Calculated properties

| Formula | Space group | System | Functional | Remark | Result | observed |
|---|---|---|---|---|---|---|
| InSbSe3 | - | sheet | PBEsol | - | mean 2D Young's modulus 58.10 N/m | - |
| MnNbAs2 | P-3m1 | +1% biaxial strain in the (0001) plane | PBEsol | - | strain along the (0001) plane normal -1.080 % | - |
| WS₂ | P6₃/mmc | +2% (0001) biaxial strain | PBE+D3(BJ) | - | V/N 18.0 Å³ per atom | unstrained WS2 (P63/mmc): volume 17.68 Å³/atom (diffraction) |
| NaBaZrBiO₆ | F4̄3m | - | RPBE | - | theoretical band gap 1.59 eV | - |
| HfSnO₄ | Cmmm | (001) in-plane biaxial strain of +1%, no out-of-plane cell relaxation | HSE06 | - | theoretical E_g^dir 3.936 eV | - |
| BeZnS₂ | R3m | +1% (0001) biaxial strain | AM05 | - | m_e* 0.38 m_0 | - |
| rock-salt HfC | Fm-3m | +3% biaxial strain in the (110) plane | MACE-MPA-0 (machine-learned potential) | without LO-TO splitting | highest optical phonon frequency at Γ 354 1/cm | - |
| PbSi₅Ge₆ | P3m1 | - | PET-OMat-S (machine-learned potential) | - | elastic stiffness c44 30.93 GPa | - |
| InGaAs₂ | R3̄m | +1.6% (0001) biaxial strain | PET-OMat-S (machine-learned potential) | - | strain energy 2.494 meV/atom; average in-plane normal stress (+ tensile, − compressive) 1.279 GPa | - |
| SiZrO₄ | P4̄m2 | under 3 GPa pressure | B3LYP | - | theoretical E_g^dir 4.413 eV | - |
| MgSnZn2O4 | C2/m | at 4 GPa | HSE06@PBE | - | theoretical band gap 1.48 eV | - |
| Na₂Zn | I4/mcm | constrained to the Na₂Au lattice | PBE | doubtful | mean density of states in a window of roughly ±0.2 eV centred on E_F 0.401 states/eV per atom | - |